Calculations on a neutral C vacancy defect (next to 6 Zr) in ordered Hf0.5Zr0.5C (P-3m1) (36-site supercell) with HISS yield a DOS near EF (about ±0.4 eV) of 0.093 states/eV per atom.
Calculations on a (100)-oriented ZnP2 surface (Pna2_1) (9.2-Å-thick slab) with HSE06 yield a calculated Eg of 2.06 eV. Experimentally, bulk ZnP2 (P41212) has a band gap of 2.14 eV (300 K, indirect absorption edge).
With r2SCAN, we obtain for the (10-10) surface of LaY2In6 (P6/mmm) (7.4 Å film) a mean nearest-neighbor separation of 3.089 Å, a film thickness (nucleus to nucleus) of 5.415 Å and a shortest interatomic contact of 2.877 Å.
With HSE06, we obtain for the (11-20) surface of Hf3RhS6 (R-3) (6.1 Å film) a WF of 4.69 eV.
Calculations on neutral Ge on the Pb site in PbGe2Br6 (R-3m) (36-site supercell) with vdW-DF-C09 (remark: doubtful: the cells may differ in a second way, such as a distortion that only some of them made, so their differences needn't come from the stated change) yield a calculated widest gap in the density of states around EF of 2.150 eV and a calculated energy of the lowest unoccupied state relative to the highest occupied state of 2.150 eV.
Calculations on a neutral Se vacancy defect (next to 2 Mn and 1 Sn) in MnSnSe4 (C2/m) (36-site supercell) with rVV10 yield a DOS near EF (about ±0.4 eV) of 0.388 states/eV per atom, a spin polarization near EF of 1.72 %, a total spin moment per cell of 17.27 μ_B and a largest on-site spin moment of 3.221 μ_B.
Calculations on Nb4Co4Ga2SbAs (I-4) with GAM (remark: doubtful: it includes the strain energy of another functional's geometry) yield an enthalpy of formation of -0.01 eV atom⁻¹.
Calculations on a (10-11)-oriented FeCo4 surface (P-3m1) (8.5-Å-thick slab) with PBEsol yield a calculated Eg of 0.00 eV.
Calculations on LiAlSe2 (I-42d) with PBEsol yield a static dielectric constant of 7.4.
With HSE06, we obtain for Mg3In2O6 (R3m) a calculated widest gap in the density of states around EF of 2.852 eV and a calculated energy of the lowest unoccupied state relative to the highest occupied state of 2.852 eV.
Calculations on neutral Cd on the As site in CdSiAs2 (P-4m2) (32-site supercell) with r2SCAN+SOC yield a DOS near EF (about ±0.4 eV) of 0.202 states/eV per atom.
Calculations on a Mn-on-Cr substitution in HfWCr4 (F-43m) (1 out of 16) with r2SCAN yield an a-axis length of 6.896 Å, a ⟨dNN⟩ (dopant site, 6-fold coordination) of 2.434 Å and a relative change in mean atomic volume of -0.363 %.
With r2SCAN, we obtain for a (110)-oriented V2MoCr surface (Fm-3m) (6.3-Å-thick slab) a WF of 4.83 eV.
With PBEsol+U, we obtain for MgMn2SnO6 (R3) a largest on-site spin moment of 4.454 μ_B.
With r2SCAN, we obtain for a Ga-on-Sn substitution in PdNiCuSn (I-4m2) (1 out of 8) an a-axis length of 3.913 Å, a c-axis length of 7.307 Å, a ⟨dNN⟩ (dopant site, 12-fold coordination) of 2.654 Å and a relative change in mean atomic volume of -1.408 %.
With PBEsol, we obtain for a (110)-oriented MoPt3 surface (Pmmm) (6.8-Å-thick slab) a DOS near EF (about ±0.2 eV) of 0.873 states/eV per atom.
Calculations on a (110)-oriented Y3RhPd2InSn2 surface (Amm2) (7.1-Å-thick slab) with HSE06 (remark: doubtful: it includes the strain energy of another functional's geometry) yield a specific surface energy of 1.39 J/m2.
With HSE06, we obtain for a (100)-oriented In4AlP2Sb3 surface (C2) (19.5-Å-thick slab) a calculated lowest direct bandgap of 1.428 eV.
Calculations on a slab cut parallel to the (110) plane of ordered Hg0.5Zn0.5S (approximately 8 Å thick, indexed in the unit cell of the ordered structure) with vdW-DF2 yield an IP of 6.16 eV.
Calculations on Ta5Mo3 (P4/mmm) with HSE06 (remark: doubtful: it includes the strain energy of another functional's geometry) yield an enthalpy of formation of -0.18 eV atom⁻¹.
With WC, we obtain for a neutral W vacancy defect in Nb6WRh (Pm-3) (32-site supercell, all Δμ = 0 relative to the elemental phases) (remark: doubtful: it includes the strain energy of another functional's geometry) a formation energy E_f of 3.03 eV.
Calculations on a S-on-Se substitution in a sheet of CoSe (1 out of 18) with PBEsol yield a WF of 4.44 eV.
Calculations on NaLi3H4Se4 (P2) with PBEsol yield a bulk modulus B0 of 16 GPa.
With PBEsol, we obtain for BaAgSi (Immm) a DOS near EF (about ±0.4 eV) of 0.624 states/eV per atom.